Computed values

PBE gives a neutral Ga vacancy (site 1 of 3) in InGa3AlN5 (Cm) (30-atom cell) an average outward relaxation of the first-neighbor shell around the defect of 0.226 Å and a largest displacement of a host atom of 0.269 Å.
When bulk Sb2SeTe2 (R-3m) is measured, the band gap is 0.34 eV (296 K, optical transmission). HSE06 predicts that the (010) surface of Sb2SeTe2 (C2/m, #12) (8.4 Å thick film) has a theoretical band-gap energy of 0.82 eV.
PET-OMat-S (machine-learned potential) gives a Te atom occupying an I lattice site (Te_I) in AgI (I4/mmm, #139) (1-in-16 doping, with -0.8% equibiaxial strain parallel to (001)) (remark: doubtful: it relaxed to a cell whose proportions differ from the given one's by over 8%) a ΔE_sub of 0.68 eV.
PBEsol predicts that Zn2GaAl3O8 (R-3m) has an electron band mass of 0.32 mₑ.
SCAN predicts that Al4SbAs2P (P-42m, #111) (remark: doubtful: it includes the strain energy of another functional's geometry) has a ΔE_mix vs. P-43m Al4Sb3P and P-43m Al4As3P of 23.43 meV atom⁻¹.
SevenNet-0 (machine-learned potential) gives CoCuGeSi (Pmn21) a GH of 34.66 GPa and a VRH Young's modulus of 96.39 GPa.
In the lab, CdSiAs2 (chalcopyrite, I-42d) shows an electron affinity of 3.85 eV. PBE predicts that the (110) surface of chalcopyrite CdSiAs2 (4.2 Å thick film) has an electron affinity (EA) of 4.33 eV.
r²SCAN predicts that the (100) surface of PdZnAl4 (I422, #97) (9.3 Å thick film) (remark: doubtful) has a N(E) within ~0.2 eV of EF of 0.325 states/eV per atom.
HSE06 predicts that LuScTaNbO8 (P2, #3) has a theoretical band-gap energy of 5.31 eV.
PBE0@PBE predicts that a C atom occupying a N lattice site (C_N) in willemite-II Si3N4 (on 1 of 16 sublattice sites) has a theoretical E_LUMO − E_HOMO of 2.970 eV and a largest atomic spin magnetic moment of 0.221 Bohr magnetons.
r2SCAN+rVV10 gives the (100) surface of Cd5S2Se2Te (I-4m2, #119) (8.6 Å thick film) (remark: doubtful: it includes the strain energy of another functional's geometry) a γ_surf of 0.46 J/m².
r2SCAN+SOC predicts that Ca3Ga8 (Immm, #71) has a N(E) within ~0.4 eV of EF of 0.311 states/eV per atom.
r²SCAN predicts that a (11-20)-cut slab of Y2C (~7 Å thick) has a N(E) within ~0.2 eV of EF of 0.752 states/eV per atom.
HSE03 gives a sheet of ZrSnS4 (P2/m) (4 layers) a theoretical direct gap Eg,dir of 1.450 eV.
PW91 predicts that the (100) surface of Li4NiPdAs4 (C2/m, #12) (6.3 Å thick film) has a WF of 3.31 eV.
PBEsol gives Ga6P5N (P31m, #157) a volumetric mass density of 4.429 g/cc, an average distance from each atom to its closest neighbor of 2.184 Å, an a-axis length of 6.444 Å, a lattice parameter c of 6.122 Å, an average distance from N to its 4 nearest neighbors of 1.995 Å and an average distance from P to its 4 nearest neighbors of 2.351 Å.